Compound; Space group; Functional; Remark; Result; experiment
CoRh2Se4; Fd-3m; SevenNet-0 (machine-learned potential); -; "shear modulus (VRH average) 17.18 GPa; isotropic Young's modulus in the Voigt–Reuss–Hill (VRH) scheme 48.29 GPa; elastic modulus C11 109.9 GPa; elastic modulus C12 72.91 GPa; elastic modulus C44 16.36 GPa; maximum zone-centre phonon frequency ω_max of the modelled cell 211.2 1/cm"; -
AgZnAsO₄; I-4; MACE-MPA-0+D3(BJ) (machine-learned potential); -; "shear modulus (VRH average) 17.69 GPa; isotropic Young's modulus in the Voigt–Reuss–Hill (VRH) scheme 47.17 GPa; elastic modulus C11 75.95 GPa; elastic modulus C12 51.10 GPa; elastic modulus C13 36.66 GPa; elastic modulus C33 47.70 GPa"; -
Ba₃Lu₂O₆; I4/mmm; MACE-MPA-0+D3(BJ) (machine-learned potential); -; "shear modulus (VRH average) 33.97 GPa; isotropic Young's modulus in the Voigt–Reuss–Hill (VRH) scheme 90.82 GPa; elastic modulus C11 135.9 GPa; elastic modulus C12 110.0 GPa; elastic modulus C13 55.05 GPa; elastic modulus C33 133.3 GPa"; -
MgZrTiO₅; Cmc2₁; SevenNet-0 (machine-learned potential); -; "shear modulus (VRH average) 55.52 GPa; isotropic Young's modulus in the Voigt–Reuss–Hill (VRH) scheme 147.0 GPa; VRH Poisson's ratio 0.324"; -
BeHg₃TeS₃; R3m; SevenNet-0 (machine-learned potential); -; "shear modulus (VRH average) 13.52 GPa; isotropic Young's modulus in the Voigt–Reuss–Hill (VRH) scheme 36.66 GPa; maximum zone-centre phonon frequency ω_max of the modelled cell 442.4 1/cm; BeHg₃Te₄–BeHg₃S₄ mixing energy (P-43m endmembers as reference) 14.14 meV atom⁻¹; VRH Poisson's ratio 0.355; longitudinal acoustic velocity (polycrystalline average) 2.977 km/s"; -
SrNiSn₂Pb; Imm2; PET-OMat-S (machine-learned potential); -; "shear modulus (VRH average) 17.04 GPa; isotropic Young's modulus in the Voigt–Reuss–Hill (VRH) scheme 46.13 GPa; maximum zone-centre phonon frequency ω_max of the modelled cell 204.9 1/cm; SrNiPb₃–SrNiSn₃ mixing energy (I4mm endmembers as reference) 11.34 meV atom⁻¹; VRH Poisson's ratio 0.354; longitudinal acoustic velocity (polycrystalline average) 3.168 km/s"; -
FeCo₄Ni₃; R3m; MEAM (force field); -; "shear modulus (VRH average) 86.13 GPa; isotropic Young's modulus in the Voigt–Reuss–Hill (VRH) scheme 227.4 GPa; elastic modulus C11 335.2 GPa; elastic modulus C12 146.9 GPa; elastic modulus C13 144.1 GPa; elastic modulus C33 355.9 GPa"; -
ordered Zn₂S₀.₅Se₀.₅Po; I-42m; PET-MAD-S 1.6 (machine-learned potential); -; "shear modulus (VRH average) 23.66 GPa; isotropic Young's modulus in the Voigt–Reuss–Hill (VRH) scheme 61.65 GPa; elastic modulus C11 71.44 GPa; elastic modulus C12 42.59 GPa; elastic modulus C13 41.85 GPa; elastic modulus C33 74.12 GPa"; -
Y₂S₂Te; Immm; r²SCAN; -; "shear modulus (VRH average) 24.78 GPa; isotropic Young's modulus in the Voigt–Reuss–Hill (VRH) scheme 63.95 GPa; VRH Poisson's ratio 0.290; longitudinal acoustic velocity (polycrystalline average) 4.552 km/s; transverse elastic wave velocity in the polycrystal 2.473 km/s; Debye temperature Θ_D from the average sound velocity 263.5 K"; -
MoGaO₃; C2/c; PET-OMat-S (machine-learned potential); not the ground state; "shear modulus (VRH average) 44.23 GPa; isotropic Young's modulus in the Voigt–Reuss–Hill (VRH) scheme 119.7 GPa; VRH Poisson's ratio 0.353; longitudinal acoustic velocity (polycrystalline average) 6.122 km/s; transverse elastic wave velocity in the polycrystal 2.915 km/s; Debye temperature Θ_D from the average sound velocity 408.6 K"; -
post-perovskite calcium stannate; -; MACE-MPA-0 (machine-learned potential); -; "shear modulus (VRH average) 64.28 GPa; isotropic Young's modulus in the Voigt–Reuss–Hill (VRH) scheme 165.1 GPa; VRH Poisson's ratio 0.284; longitudinal acoustic velocity (polycrystalline average) 6.262 km/s; transverse elastic wave velocity in the polycrystal 3.437 km/s; Debye temperature Θ_D from the average sound velocity 490.0 K"; "CaSnO3 (Pnma): shear modulus = 88 GPa (powder, ultrasonic interferometry); CaSnO3 (orthorhombic, Pnma): longitudinal speed of sound = 6.97 km/s (polycrystal), transverse speed of sound = 4.02 km/s (polycrystal)"
CuNiV2O7; Cc; MACE-MPA-0 (machine-learned potential); -; "shear modulus (VRH average) 25.33 GPa; isotropic Young's modulus in the Voigt–Reuss–Hill (VRH) scheme 66.60 GPa; maximum zone-centre phonon frequency ω_max of the modelled cell 895.8 1/cm; Cu₂V₂O₇–Ni₂V₂O₇ mixing energy (C2/c endmembers as reference) 9.812 meV atom⁻¹; VRH Poisson's ratio 0.315; longitudinal acoustic velocity (polycrystalline average) 5.063 km/s"; -
MoCoNi₂; I4/mmm; PET-OMat-S (machine-learned potential); -; "shear modulus (VRH average) 106.2 GPa; isotropic Young's modulus in the Voigt–Reuss–Hill (VRH) scheme 275.5 GPa; elastic modulus C11 324.1 GPa; elastic modulus C12 207.3 GPa; elastic modulus C13 161.8 GPa; elastic modulus C33 333.7 GPa"; -
BaIrGe; P2₁3; PET-MAD-S 1.6 (machine-learned potential); -; "shear modulus (VRH average) 23.51 GPa; isotropic Young's modulus in the Voigt–Reuss–Hill (VRH) scheme 64.17 GPa; elastic modulus C11 105.1 GPa; elastic modulus C12 66.10 GPa; elastic modulus C44 26.62 GPa; VRH Poisson's ratio 0.365"; -
Y₄Zn₃Sn; R-3m; PET-OMAD-S (machine-learned potential); -; "shear modulus (VRH average) 28.64 GPa; isotropic Young's modulus in the Voigt–Reuss–Hill (VRH) scheme 74.40 GPa; elastic modulus C11 113.1 GPa; elastic modulus C12 43.86 GPa; elastic modulus C13 31.23 GPa; elastic modulus C33 116.6 GPa"; -
Cs₂CaZn₂Se₃S; Cm; GGA-PBEsol; -; "shear modulus (VRH average) 17.63 GPa; isotropic Young's modulus in the Voigt–Reuss–Hill (VRH) scheme 43.69 GPa; maximum zone-centre phonon frequency ω_max of the modelled cell 251.7 1/cm; Cs₂CaZn₂S₄–Cs₂CaZn₂Se₄ mixing energy (C2/m endmembers as reference) 8.068 meV atom⁻¹; VRH Poisson's ratio 0.239; longitudinal acoustic velocity (polycrystalline average) 3.317 km/s"; -